Simulation summary

When Ge3As4 in P-43m is calculated with PBE0 (remark: doubtful: the step to a band edge, which was taken from another method's bands, may not hold here), the calculated energy band gap is 1.27 eV.
We ran r2SCAN on PbCdTe2 in R-3m (+2.4% [0001] uniaxial strain) and found that its total energy per atom referenced to zero strain is 2.615 meV per atom and its axial stress under uniaxial loading (tensile positive) is 1.135 GPa.
When gallium antimonide in P4/mmm is calculated with PBE, the DOS within ~0.2 eV of EF is 0.474 states/eV per atom and the mean Fermi velocity ⟨vF⟩ is 10.18 10⁵ m/s.
When NbW3S7Se in P3m1 is calculated with PBE, the DOS within ~0.4 eV of EF is 0.190 states/eV per atom.
When VSnSe4 in P3m1 (-3% biaxial strain in the (0001) plane) is calculated with LDA, the calculated energy band gap is 0.00 eV.
We ran SevenNet-l3i5 (machine-learned potential) on RhCo3 in P2_1/m and found that its volume is 11.9 Å³ per atom.
When GaAs in P4/mmm is calculated with PET-MAD-S 1.6 (machine-learned potential), the volume is 19.8 Å³ per atom. As measured, GaAs (F-43m) has a volume of 22.59 Å³/atom (diffraction).
When tantalum pentoxide in Pmmn (+1% equibiaxial strain in (100), other strain components zero) is calculated with PET-OMat-S (machine-learned potential), the total energy per atom referenced to zero strain is 3.791 meV per atom and the half-trace of the in-plane stress tensor (compression negative) is 4.107 GPa.